Calculated properties

crystal; space group; system; functional; result; experiment
InTlBi2; P3m1; -; SevenNet-l3i5 (machine-learned potential); "elastic constant C44 4.75 GPa; Poisson's ratio (Hill average) 0.406; longitudinal speed of sound in a polycrystal 2.142 km/s; transverse speed of sound in a polycrystal 0.851 km/s; elastic Debye temperature 82.26 K"; -
rhombohedral MgRuO3; R-3; -; SevenNet-l3i5 (machine-learned potential); "elastic constant C44 63.68 GPa; Poisson's ratio (Hill average) 0.364; longitudinal speed of sound in a polycrystal 6.351 km/s; transverse speed of sound in a polycrystal 2.933 km/s; elastic Debye temperature 444.8 K"; -
GdHgPb; P63/mmc; -; PET-OMat-S (machine-learned potential); "elastic constant C44 26.23 GPa; Poisson's ratio (Hill average) 0.406"; -
rhombohedral ordered Mg0.5Zn0.5Se; R-3m; -; PET-MAD-S 1.6 (machine-learned potential); "elastic constant C44 29.45 GPa; Poisson's ratio (Hill average) 0.307; longitudinal speed of sound in a polycrystal 4.666 km/s; transverse speed of sound in a polycrystal 2.460 km/s; elastic Debye temperature 303.0 K"; -
trigonal InAsAl2P4; P3m1; -; GFN1-xTB (tight binding); "elastic constant C44 27.51 GPa; Poisson's ratio (Hill average) 0.372; longitudinal speed of sound in a polycrystal 5.207 km/s; transverse speed of sound in a polycrystal 2.350 km/s; elastic Debye temperature 280.1 K"; -
tetragonal Hf2Ge2PI; P4mm; lattice fixed to that of Hf2Si2PI; PBE; elastic constant C44 39.30 GPa; -
tetragonal ordered InP0.5Sb0.5; P-4m2; -; PBE+D3; "elastic constant C44 30.41 GPa; Poisson's ratio (Hill average) 0.297; Vickers hardness (empirical estimate) 3.505 GPa; longitudinal speed of sound in a polycrystal 3.949 km/s; transverse speed of sound in a polycrystal 2.120 km/s; elastic Debye temperature 225.0 K"; -
tetragonal NbP; I4_1md; -; optB88-vdW; "elastic constant C44 94.28 GPa; Poisson's ratio (Hill average) 0.261; longitudinal speed of sound in a polycrystal 7.129 km/s; transverse speed of sound in a polycrystal 4.056 km/s; elastic Debye temperature 530.4 K"; C44 = 109 GPa (tetragonal non-centrosymmetric, single crystal, 77 K, ultrasound pulse-echo)
tetragonal RhCuAl2; P4/mmm; -; PET-OMat-S (machine-learned potential); elastic constant C44 98.02 GPa; -
rhombohedral Ti4MoC5; R-3m; -; PET-MAD-S 1.6 (machine-learned potential); elastic constant C44 185.5 GPa; -
tetragonal Sc2AlGaSb4; P4/mmm; -; PET-MAD-S 1.6 (machine-learned potential); elastic constant C44 10.45 GPa; -
trigonal ordered GaTe0.25Se0.75; P3m1; -; rVV10; elastic constant C44 7.86 GPa; -